Computed values

crystal & space group & case & functional & atomic volume [Å³ per atom] & lab value \\
\hline
tetragonal SiO$_{2}$ & I4$_{1}$/amd, No. 141 & P = 8 GPa & PET-OMAD-S+D3(BJ) (machine-learned potential) & 8.2 & SiO2 (P3221) at ambient pressure: volume = 12.56 Å³/atom (diffraction) \\